Calculated properties

Li3CoN2 (Ibam, orthorhombic) / r2SCAN / density: 3.34 g/cm³ / energy above competing phases: -15 meV/atom / cohesive energy: 3.57 eV/atom
TlCuZn10S12 (Cm, monoclinic) / r2SCANh / net magnetic moment: 0.00 μB/atom
Pd2Cu10AgAu11 (P-4m2) / r2SCAN / formation energy: -0.09 eV/atom
Bi2Te3 (Pnma, orthorhombic) / optB86b-vdW / formation energy: -0.17 eV/atom; vs lab value: Bi2Te3 (R-3m): formation enthalpy = -78.2 kJ/mol
SmSe2S (Cmcm, orthorhombic) / r2SCAN+rVV10 / volume: 22.7 Å³/atom
orthorhombic BiTaO4, V_{Bi}^0 / r2SCAN / change of the net moment by a vacancy: 1 μB
Si / r2SCAN / volume: 20.2 Å³/atom; vs lab value: volume = 20.02 Å³/atom (diffraction)
FeSi2O5(OH) (P-1) / r2SCAN+U+rVV10 (remark: the magnetic order is undecided) / net magnetic moment: 0.50 μB/atom
KCo26Ni (P-3, trigonal) / r2SCAN / formation energy: 0.05 eV/atom
Ba8Bi5Mg3O24 (Pm-3m), neutral O vacancy, O-rich / r2SCAN / formation energy: -0.09 eV
Sr2BiScO6 (P21/c) / r2SCANh / net magnetic moment: 0.00 μB/atom
YTiSi (P4/nmm, tetragonal) / r2SCAN / formation energy: -0.74 eV/atom